Q: What does PET-OMat-S (machine-learned potential) give for Cr2Ga in I4/mmm?
A: The bulk modulus is 131 GPa.

Q: What does optPBE-vdW give for Au4InSn3 in Pmm2?
A: The density of states within about 0.2 eV of the Fermi level is 0.368 states/eV per atom.

Q: What does DFT (PBEsol) give for TiRuGa in Imma?
A: The lowest optical phonon at the zone centre (negative if imaginary) is -114.7 cm⁻¹.

Task: estimate the PET-OMAD-S (machine-learned potential) result for Li2HfWO6 in R-3.
Answer: volume 10.7 Å³ per atom

Q: What does DFT (r2SCAN) give for In2PBi in I-42d?
A: The highest zone-centre vibration of the computed cell is 299.9 cm⁻¹.

Task: estimate the MS1 result for CuAlC4N4 in P-43m.
Answer: volume 19.9 Å³ per atom

Q: What does r2SCAN+D4 give for BaSr5SSe3Te2 in Cm (under uniaxial strain of -2.4% in the [100] direction)?
A: The theoretical band gap is 2.19 eV.

Task: estimate the DFT (r2SCAN) result for NbAlN2 in P3m1.
Answer: volume 12.0 Å³ per atom

Task: estimate the DFT (r2SCAN) result for Ti2AlC in R3m.
Answer: resistivity from phonons at 300 K (in the basal plane) 9.876 μΩ cm, resistivity from phonons at 300 K (along c) 89.99 μΩ cm, electron-phonon coupling constant λ 0.158 and electrons' mean free path at 300 K 14.13 nm
As measured, Ti2AlC (P63/mmc) has a resistivity of 36 μΩ cm (295 K) and a resistivity of 22.7 μΩ cm (ceramic).

Task: estimate the TM result for ordered Ta0.5Nb0.5C in Pmmn.
Answer: formation energy -0.70 eV per atom

Task: estimate the DFT (PBEsol) result for ordered In0.4Al0.6As in Imm2.
Answer: hole mass (harmonic mean over directions) 0.151 m_e, shear modulus (Hill average) 33.87 GPa, Young's modulus (Hill average) 86.61 GPa, Poisson's ratio (Hill average) 0.279 and Vickers hardness (empirical estimate) 5.114 GPa

Q: What does DFT-LDA give for Mn2CoZn in P4mm (biaxial ε_∥ = +1.5%, (100) plane)?
A: The density of states within about 0.2 eV of the Fermi level is 1.341 states/eV per atom, the mean Fermi velocity is 1.580 10⁵ m/s, the spin polarisation near the Fermi level is -28.76 % and the largest spin moment on one atom is 3.655 μB.

Task: estimate the DFT (r2SCAN) result for BaCaIn2AsP in C2/m (in the BaCaAg2AsP lattice) (remark: without LO-TO splitting).
Answer: highest zone-center phonon frequency 281 cm⁻¹

Q: What does DFT (r2SCAN) give for Co4Al3Sn in P4/mmm (remark: without LO-TO splitting)?
A: The highest zone-center phonon frequency is 418 cm⁻¹.

Q: What does DFT (r2SCAN) give for Sb3AsN4O4 in P1?
A: The mean distance from As to its 4 nearest neighbours is 1.749 Å.

Q: What does DFT (PBEsol) give for MgHg3S2Te2 in R3m (+2% (0001) biaxial strain, out-of-plane dimension fixed)?
A: The lowest optical phonon at the zone centre (negative if imaginary) is 18.56 cm⁻¹.